DFT results

With HSE06 hybrid DFT, we obtain for Ba2ZrWO6 [I4/mmm, #139] a theoretical least direct gap of 0.49 eV.
Calculations on KYHg2F8 [Pmmm, #47] with HSE06 hybrid DFT yield a theoretical least direct gap of 4.17 eV, a theoretical band gap with spin-orbit coupling of 4.01 eV and a theoretical least direct gap with spin-orbit coupling of 4.04 eV.
Calculations on cubic NaTaO3 with HSE06 hybrid DFT yield a theoretical least direct gap of 4.55 eV, a theoretical band gap with spin-orbit coupling of 3.63 eV and a theoretical least direct gap with spin-orbit coupling of 4.31 eV. Measurements on NaTaO3 (orthorhombic perovskite, Pnma) find a band gap of 4.0 eV. Measurements on NaTaO3 (perovskite, Pnma) find a band gap of 4.0 eV (powder, diffuse reflectance).
With HSE06 hybrid DFT, we obtain for NaGaCl2F2 [Cmcm, #63] a theoretical least direct gap of 5.66 eV and a theoretical band gap with spin-orbit coupling of 5.66 eV.